Crystal & Symmetry & Case & Method & V/N [Å^3/atom] & observed \\
\hline
K7CuSi8 & Pa-3 & - & DFT (r2SCAN) & 29.7 & - \\
RbSrBi & P4/nmm & - & r2SCAN+rVV10 & 46.9 & - \\
Mg₅TeSe₃S & R3m & - & r2SCAN+rVV10 & 20.8 & - \\
Sc₁₂Hg₆B₁₈O & P31m & no spin & DFT (r2SCAN) & 12.9 & - \\
HfGeO₄ & I4₁/amd & - & DFT (r2SCAN) & 11.6 & HfGeO4 (I41/a): volume = 10.34 Å³/atom (diffraction) \\
Cu₅InSi₂Se₈ & P1 & - & r2SCANh & 21.6 & - \\
BiAsO3 & Pnma & - & r2SCAN+rVV10 & 15.4 & - \\
Ba₅Bi₂Te₂ & R3̄m & - & r2SCAN+rVV10 & 45.6 & - \\
Ga₁₆Al₁₅Si₂As₃₁ & R3m & - & HSEsol & 22.4 & - \\
Ti₈Ru₉Ir₇Ga₈H & Imm2 & no spin & DFT (r2SCAN) & 13.7 & - \\
KHf₄Nb₈C₈Se₈ & P3m1 & - & DFT (r2SCAN) & 18.6 & - \\
La5Ni2Ga2Si4ClF & R3m & - & r2SCAN+rVV10 & 21.7 & - \\
CaCd₁₁Zn₁₁BeO₂₄ & P1 & - & B3LYP & 14.3 & - \\
Ag2Al2TeSe3 & C2 & - & r2SCAN+rVV10 & 25.7 & - \\
Y₂Bi₁₂PtRuO₂₄ & P1̄ & - & DFT (r2SCAN) & 16.8 & - \\
LiSrAlN₂ & P2/m & - & HSEsol & 12.3 & - \\